With r2SCAN meta-GGA, we obtain for Co<sub>2</sub>Ge<sub>3</sub> (#15) (remark: the magnetic order is undecided) a total magnetic moment per atom of 0.03 μB/atom.
Calculations on Ti<sub>2</sub>AsTe<sub>2</sub> (#166) with r2SCAN+D4 yield a computed band gap of 0.00 eV.
Calculations on a (10-10)-oriented surface of Ag<sub>3</sub>AuS<sub>2</sub> (#166) with r2SCAN meta-GGA yield a specific surface energy of 0.25 J/m2.
With r2SCAN meta-GGA, we obtain for a (10-12)-oriented surface of Lu<sub>2</sub>Ni<sub>3</sub>Si (#194) (spin-paired calculation) a specific surface energy of 1.68 J/m2.
With r2SCAN+rVV10, we obtain for ScPtGe (#62) a total magnetic moment per atom of 0.00 μB/atom.
Calculations on a (001)-oriented surface of anti-Ruddlesden-Popper Ca<sub>4</sub>Sb<sub>2</sub>O (#139) with r2SCAN+rVV10 yield an EA (semi-local DFT) of 2.76 eV and a VBM depth below vacuum (semi-local functional) of 3.99 eV.
With r2SCAN meta-GGA, we obtain for Li3OsO4 (Cmmm) a calculated density of 6.60 g/cm³, an E<sub>hull</sub> (compound itself excluded from the hull) of 65 meV atom⁻¹, a cohesive energy of 4.77 eV per atom and a density of states at the Fermi energy of 0.32 per eV per atom.
With r2SCAN meta-GGA, we obtain for a dilute As solute in Zr<sub>2</sub>AlC MAX phase a solution energy of As on the C site of -0.42 eV, a C-site substitutional solution enthalpy of As at solute saturation of 2.30 eV and a change in supercell volume on replacing one carbon atom with arsenic of 14.4 Å³.
Calculations on Na<sub>2</sub>SiOS<sub>2</sub> (#36) with r2SCAN meta-GGA yield a Wulff shape flatness of 1.616, a Wulff area ratio A<sub>hkl</sub>/A<sub>total</sub> for the dominant form of 38 %, a weighted surface energy of the Wulff shape of 0.31 J/m2 and an E<sub>f</sub> of a 5 nm nanoparticle of -1.624 eV per atom.
With r2SCAN+rVV10, we obtain for HgGeS (#59) a heat of formation of -0.12 eV per atom.
Calculations on MgCuZn (Imma) with r2SCAN meta-GGA yield a bulk modulus of 92 GPa. In the lab, MgCuZn (phase not stated) shows a bulk modulus of 58 GPa.
With r2SCAN meta-GGA, we obtain for a neutral N vacancy in Bi(N3)3 (P-1) a change in total supercell magnetisation on introducing a vacancy of 1 μB.
With r2SCAN meta-GGA, we obtain for the (110) surface of Mg6GaSn2 (Immm) (remark: on (110), next to Ga and Mg) a dissociative adsorption barrier of gas-phase H<sub>2</sub> (r2SCAN) of 0.994 eV, a H<sub>2</sub> dissociated-state energy with the fragments next to each other (r2SCAN meta-GGA) of 0.65 eV and a r²SCAN transition state energy for dissociative chemisorption of H<sub>2</sub> of 0.99 eV.
With HSE06 hybrid DFT, we obtain for NaFeAs<sub>2</sub>O<sub>7</sub> (#14) a computed min. direct gap of 4.17 eV, a calculated density of 3.94 g/cm³ and an E<sub>hull</sub> (compound itself excluded from the hull) of -11 meV atom⁻¹.
With HSE06 with spin-orbit coupling where it matters, at 300 K, we obtain for Tl<sub>2</sub>CdSnTe<sub>4</sub> (#121) a hole density-of-states effective mass (HSE06) of 0.61 m_0.
Calculations on Na<sub>3</sub>WN<sub>3</sub> (#9) with r2SCAN+rVV10 yield a heat of formation of -0.62 eV per atom. As measured, it has a formation enthalpy of -358.7 kJ/mol, or -0.5311 eV/atom (high-temperature calorimetry).
Calculations on Ta<sub>27</sub>N<sub>28</sub> (#187) (spin-paired calculation) with r2SCAN meta-GGA yield a calculated density of 14.84 g/cm³, a cohesive energy of 7.53 eV per atom and a density of states at the Fermi energy of 0.094 per eV per atom.
With r2SCAN+U, we obtain for YBiFe<sub>6</sub>(BO<sub>3</sub>)<sub>8</sub> (#3) a maximum local moment m<sub>max</sub> of 4.04 μB, a volume magnetization μ<sub>0M</sub> of 0.00 T and an energy gain of the FM state over the most stable alternative spin configuration of -21 meV per magnetic atom.
Calculations on L12 scandium trialuminide with DFT (PBEsol) yield a shear modulus of elasticity of 76 GPa and a modulus of elasticity in tension of 179 GPa. Experiment gives ScAl3 (Pm-3m) a shear modulus of 68 GPa (L1_2, 298 K) and a Young's modulus of 164.2 GPa (polycrystal, ultrasonic pulse echo).
With r2SCAN+rVV10, we obtain for TiPt<sub>2</sub>Cu (#123) a calculated density of 14.68 g/cm³, an E<sub>hull</sub> (compound itself excluded from the hull) of 143 meV atom⁻¹, a cohesive energy of 6.00 eV per atom and a density of states at the Fermi energy of 0.91 per eV per atom.
Calculations on ordered CdTe<sub>0.25</sub>Se<sub>0.75</sub> (#215) with r2SCAN meta-GGA yield a high-frequency dielectric constant ε<sub>∞</sub> (r2SCAN) of 6.86.
With r2SCAN meta-GGA, we obtain for a (100)-oriented surface of NaCl-type lanthanum monoantimonide a specific surface energy of 0.54 J/m2.
With DFT-LDA, we obtain for a (201)-oriented surface of LaNi<sub>4</sub>Si (#65) (spin-paired calculation) a specific surface energy of 1.93 J/m2.
With r2SCAN meta-GGA, we obtain for the (0001) surface of TlZrTe2 (P-3m1) a specific surface energy of 0.20 J/m2.
Calculations on InSb<sub>3</sub>Te<sub>6</sub> (#166) with r2SCAN+rVV10 yield a calculated density of 6.38 g/cm³, an E<sub>hull</sub> (compound itself excluded from the hull) of 0 meV atom⁻¹, a cohesive energy of 2.81 eV per atom and a density of states at the Fermi energy of 0.02 per eV per atom.
Calculations on CeSn<sub>3</sub> (#221) with r2SCAN+rVV10 yield a computed band gap of 0.00 eV. In experiments on CeSn3 (Pm-3m), the band gap is 0 eV (AuCu3 type, a metal, no gap).
Calculations on BaGdO2 (R-3m) with r2SCAN meta-GGA yield a cell volume per atom of 17.4 Å³/atom.
With r2SCAN meta-GGA, we obtain for BeHgSi<sub>2</sub>P<sub>4</sub> (#82) a calculated density of 4.29 g/cm³, an E<sub>hull</sub> (compound itself excluded from the hull) of 36 meV atom⁻¹ and a cohesive energy of 3.64 eV per atom.
With r2SCAN meta-GGA, we obtain for NiPo (P63/mmc) (remark: with spin-orbit coupling) an E<sub>hull</sub> (compound itself excluded from the hull) of 170 meV atom⁻¹.
Calculations on ordered LaGa<sub>0.875</sub>Al<sub>0.125</sub>O<sub>3</sub> (#2) with HSE06 hybrid DFT yield a cell volume per atom of 11.7 Å³/atom.
Calculations on a (111)-oriented surface of Sb<sub>4</sub>(AsO<sub>4</sub>)(PO<sub>4</sub>)<sub>3</sub> (#8) with r2SCAN+rVV10 yield a specific surface energy of 0.68 J/m2.
With r2SCAN meta-GGA, we obtain for a (10-12)-oriented surface of alpha-Zr<sub>2</sub>N<sub>2</sub>S a specific surface energy of 1.17 J/m2.